- CuAu-ordered In0.5Ga0.5P (P-4m2), temperature: 300: r2SCAN+rVV10 lattice thermal conductivity along c at 300 K by the Boltzmann equation in r2SCAN 50.80 W/(m K), rise in the lattice thermal conductivity in r2SCAN with dispersion forces at 300 K with one isotope of each element 3.7 %
- TlGeO3 (Pm-3m): r2SCAN+rVV10 net magnetic moment 0.00 μB/atom
- ZnAl2SnAs4 (I-4), carriers: electrons: PBEsol, with HSE06's band energies (remark: not converged) electron mobility along c, where the crystal is tetragonal, trigonal or hexagonal 1400 cm²/(V s)
- WBO3 (R-3c), temperature: 300, grain: 20: Boltzmann equation in r2SCAN+U (remark: without scattering by spins) mean lattice thermal conductivity at 300 K by the Boltzmann equation in r2SCAN+U 35.22 W/(m K), lattice thermal conductivity in its worst direction at 300 K by the Boltzmann equation in r2SCAN+U 33.44 W/(m K), ratio of the best direction's lattice thermal conductivity to the worst's at 300 K by the Boltzmann equation in r2SCAN+U 1.08, mean lattice thermal conductivity in r2SCAN+U at 300 K in grains of 20 nm 8.0 W/(m K)
- kesterite-type copper magnesium tin selenide: DFT (r2SCAN) density 5.07 g/cm³, energy above competing phases 21 meV/atom, cohesive energy 3.47 eV/atom; vs expt.: Cu2MgSnSe4 (tetragonal, I-42m): density 5.197 g/cm³ (X-ray density)
- stannous metaphosphate (R-3): DFT (r2SCAN) electronic permittivity by r2SCAN 2.99
- Hf2Ta2C3Se2 (P-3m1): r2SCAN+rVV10 volume 15.1 Å³/atom
- Tl2Hg2ZnS4 (Ibam): r2SCAN+rVV10 computed band gap 1.06 eV
- RuWO4 (Cmmm): r2SCAN+U net magnetic moment 0.00 μB/atom
- Sb2SeS2 (R-3m): hybrid DFT (HSE06) computed least direct gap 0.88 eV; vs expt.: Sb2SeS2 (alloy, Pnma): band gap 1.42 eV (film, optical transmission)
- strontium dioxide (Immm): DFT (r2SCAN) (remark: without LO-TO splitting) highest zone-center phonon frequency 884 cm-1; vs expt.: SrO2 (I4/mmm): highest zone-centre phonon 865 cm⁻¹ (powder, Raman)
- indium(II) sulfide (P63/mmc), carriers: holes, per-atom: 0.1: DFT (r2SCAN) superconducting temperature with 0.1 holes per atom in r2SCAN 2.1 K, superconducting temperature by anisotropic theory with 0.1 holes per atom in r2SCAN 2.2 K, electron-phonon coupling λ with 0.1 holes per atom in r2SCAN 0.64, logarithmic mean energy of the phonons that couple with 0.1 holes per atom in r2SCAN 7.2 meV
- Y3Au3Bi4 (I-43d), carriers: holes: PBEsol, with HSE06's band energies hole mobility from full matrix elements, along the best axis 23 cm²/(V s), weighted hole mobility, the mobility times the density-of-states mass to the power 3/2 200 cm²/(V s), momentum relaxation time of holes 15 fs, size of the Seebeck coefficient with 10¹⁸ holes per cm³, by that model 620 μV/K, acoustic phonons' share of the holes' resistance, to the nearest 5% 5 %, holes' density-of-states mass on HSE06's bands 4.23 mₑ
- CaCuO2 (P4/mmm): hybrid DFT (HSE06) (remark: without spin-orbit coupling) density-of-states mass of the holes in HSE06 4.59 mₑ, complexity factor of the holes in HSE06 19.5, hole mass in HSE06, in the lightest direction 0.42 mₑ, least vertical distance from the holes' band to the next, near its edge, in HSE06 0.88 eV, assured complexity factor of the holes in HSE06 19.5, assured density-of-states mass of the holes in HSE06 4.59 mₑ
- Sc3IrC4 (Immm): DFT (r2SCAN) net magnetic moment 0.00 μB/atom
- MgNi3O7 (P-1): DFT (r2SCAN) formation energy -1.16 eV/atom
- InSiSe3 (C2/m): hybrid DFT (HSE06) computed band gap 2.56 eV
- HgZn2Te3 (Cc): r2SCAN+rVV10 volume 30.1 Å³/atom
- HfZn2In (P4/mmm): DFT (r2SCAN) bulk modulus 106 GPa
- Y3Zr2In3 (P63/mcm): DFT (r2SCAN) net magnetic moment 0.00 μB/atom
- calcium-ferrite-type CaCo2O4: DFT (r2SCAN) net magnetic moment 0.00 μB/atom
- Na6LaSb3 (R-3m), temperature: 900, bands: hse06: Boltzmann transport with scattering in proportion to the density of states (r2SCAN's bands fitted to HSE06's, with spin-orbit coupling) Seebeck coefficient without doping at 900 K, with scattering in proportion to the density of states 11 μV/K
- Sc3ZnB5 (Cmcm): DFT (PBEsol) density 4.32 g/cm³, energy above competing phases 45 meV/atom, states at Fermi level 0.29 per eV per atom
- Sr2Ti2O5 (P42/mmc), wavelength: 633, thickness: 10: r2SCAN, for the best-conducting or the mean polarisation energy of the lowest plasmon for the best-conducting or the mean polarisation 1.78 eV